Calculated properties

According to TASK, LaY₂Cd intermetallic (space group P4/mmm) (on the lattice of LaY2In) has a computed band gap of 0.00 eV.
According to TM, TlInSeCl6 (space group I-4) (on the lattice of TlInSeBr6) has a computed band gap of 2.52 eV.
At the HSE06 level, Ti₂GaAl intermetallic (space group Fm3̄m) (on the lattice of Sc2GaAl) shows a computed band gap of 0.00 eV.
According to HSE06, gold silver chloride (AuAgCl₆) (space group R3̄) (-1.5% biaxial strain in the (0001) plane) has a computed band gap of 1.55 eV.
According to LDA, C2 La1 N1 Y2 (space group P3̄m1) (+1% biaxial strain in the (0001) plane) has a computed band gap of 0.00 eV.
At the LDA level, Sc6Ag4AlIn (space group I4/mmm) (on the lattice of Sc6Cu4AlIn) shows a computed band gap of 0.00 eV.
According to r2SCAN+rVV10, Ba1 Ir1 O6 Si1 (space group P312) (-2% uniaxial strain along [11-20]) has a computed band gap of 0.00 eV.
At the optB88-vdW level, HfZrInGa intermetallic (space group P4mm) shows a computed band gap of 0.00 eV.
According to DD-r2SCANH, sodium beryllium arsenide (NaBeAs) (space group P6₃/mmc) (on the lattice of NaBeSb) has a computed band gap of 2.12 eV.
At the HSE06 level, Ge1 O5 Sr3 (space group P4̄3m) (at 5 GPa) shows a computed band gap of 3.98 eV.
At the mBEEF level, IrO2 (space group P42/mnm) (-1% uniaxial strain along [110]) shows a computed band gap of 0.00 eV. When unstrained IrO2 (rutile, P42/mnm) is measured, the band gap is 0 eV (metallic, no gap).
At the AM05 level, Sn5GeC4 (space group Imm2) shows a computed band gap of 0.00 eV.
At the LDA level, cesium tin lead antimonide (Cs₄Sn₃PbSb₄) (space group P3m1) (-2.4% biaxial strain in the (10-10) plane) shows a computed band gap of 0.35 eV.
According to evGW@r2SCAN, Be1 Hg1 S2 Se2 Zn2 (space group P2) (+1.5% shear strain between [001] and [010]) has a computed band gap of 2.43 eV.
According to CAM-B3LYP, As1 Ga4 N1 P2 (space group P4̄m2) has a computed band gap of 3.70 eV.
According to HSE06, β-WP₂ (-2% biaxial strain in the (001) plane) has a computed band gap of 0.00 eV. Experiment gives unstrained WP2 (Cmc21) a band gap of 0 eV (a metal, no gap).
At the evGW0@r2SCAN level, yttrium gold selenide (YAuSe₂) (space group R3̄m) shows a computed band gap of 2.80 eV.
According to B3LYP, As2 Ba1 O8 Zr1 (space group P3̄) has a computed band gap of 6.18 eV.
According to HSE06, yttrium vanadium oxide (YVO₄) (space group I4₁/amd) (-3% biaxial strain in the (001) plane) has a computed band gap of 4.47 eV. As measured, unstrained YVO4 (zircon, I41/amd) has a band gap of 3.8 eV (single crystal, optical absorption and reflectance).
At the optB88-vdW level, B2 Ca1 Ge1 O6 (space group R3̄) shows a computed band gap of 4.38 eV.
According to HSE12, I6 P1 Rb1 (space group C2/m) has a computed band gap of 0.00 eV.
At the PBEsol level, CdInAsS (space group R3m) (+0.75% uniaxial strain along [0001]) shows a computed band gap of 0.00 eV.
At the PBEsol+U level, magnesium zinc oxide (MgZnO₂) (space group P4/nmm) (at 3 GPa) shows a computed band gap of 2.45 eV. In experiments on Mg0.5Zn0.5O (alloy), the band gap is 4.5 eV (film).
At the LDA level, As4 In5 Sb1 (space group I4̄) (+3.6% shear strain between [001] and [110]) shows a computed band gap of 0.00 eV.
At the r2SCAN level, As4 Ga5 P1 (space group I4̄m2) (on the lattice of In5PAs4) shows a computed band gap of 0.00 eV. Measurements on unstrained GaP0.2As0.8 (alloy, F-43m) find a band gap of 1.65 eV (300 K, direct, electroreflectance).
According to HSE12s, SrCu2O3 (space group Pmmn) has a computed band gap of 0.00 eV.
According to PBEsol, indium aluminum arsenide (InAl₂As₃) (space group P3m1) has a computed band gap of 0.77 eV.
According to r2SCAN, S3 Se1 Ti1 Zr1 (space group Pm) has a computed band gap of 0.44 eV.
According to HSE06, zirconium hafnium boride (ZrHf₂B₆) (space group P6/mmm) has a computed band gap of 0.00 eV.
According to DD-PBE0, C1 O2 (space group R3̄m) (at 3 GPa) has a computed band gap of 11.61 eV.
At the HSE06 level, As1 Bi1 Ga3 P1 (space group Imm2) (on the lattice of Ga3PAsSb) shows a computed band gap of 0.54 eV.
According to WC, Ge1 Mg2 O4 (space group Fddd) has a computed band gap of 3.18 eV. Experiment gives Ge1 Mg2 O4 (spinel, Fd-3m) an optical gap of 5.1 eV (film, spectroscopic ellipsometry).